r2SCAN+D3(BJ)-ATM predicts that CsNaPdH2 (I4mm, no. 107) (+1.5% biaxial strain in (001), no Poisson relaxation) (remark: doubtful) has a mean electronic relative permittivity of 6.499 and a long-wavelength refractive index (mean over directions) of 2.549.
DFT (PBEsol) predicts that BaGaAlSe4 (P4/nbm, no. 125) has a mean electronic relative permittivity of 5.998 and a long-wavelength refractive index (mean over directions) of 2.449.
r2SCAN meta-GGA gives CsInO2 (R-3m, no. 166) a mean electronic relative permittivity of 4.201, a long-wavelength refractive index (mean over directions) of 2.050 and a birefringence (extraordinary less ordinary index) of -0.094.
HLE16 predicts that SiC2N4 (Pn-3m, no. 224) (at 2 GPa) has a mean electronic relative permittivity of 2.334, a long-wavelength refractive index (mean over directions) of 1.528 and a birefringence (extraordinary less ordinary index) of 0.000.
DFT (PBEsol) predicts that InGaSTe2 (Cc, no. 9) (-0.5% (001) biaxial strain) (remark: doubtful) has a mean electronic relative permittivity of 9.023 and a long-wavelength refractive index (mean over directions) of 3.004.
EV93 gives Ga2Ge2O7 (C2/m) a mean electronic relative permittivity of 3.602 and a long-wavelength refractive index (mean over directions) of 1.898.
DFT-LDA gives NaBeAs (P63/mmc) a mean electronic relative permittivity of 8.495 and a long-wavelength refractive index (mean over directions) of 2.915.
DFT (PBEsol) gives BeZn3STe3 (R3m, no. 160) (remark: doubtful) a mean electronic relative permittivity of 8.123 and a long-wavelength refractive index (mean over directions) of 2.850.
AK13 predicts that n = 2 Ruddlesden–Popper Sr3Ti2O7 (-1.6% (001) biaxial strain) has a mean electronic relative permittivity of 4.883, a long-wavelength refractive index (mean over directions) of 2.210 and a birefringence (extraordinary less ordinary index) of -0.069. Experimentally, unstrained Sr3Ti2O7 (I4/mmm) has an electronic permittivity of 4.7 (powder, infrared reflectivity fit).
r2SCAN+D3(BJ)-ATM gives RbNa2TaSe4 (I-42m) a mean electronic relative permittivity of 4.041, a long-wavelength refractive index (mean over directions) of 2.010 and a birefringence (extraordinary less ordinary index) of 0.010.
DFT (PBEsol) gives Fr5HBr4 (I4/m, no. 87) a mean electronic relative permittivity of 2.883, a long-wavelength refractive index (mean over directions) of 1.698 and a birefringence (extraordinary less ordinary index) of -0.005.
DFT (PBEsol) predicts that CaBi2S3O (Cm, no. 8) has a mean electronic relative permittivity of 7.965 and a long-wavelength refractive index (mean over directions) of 2.822.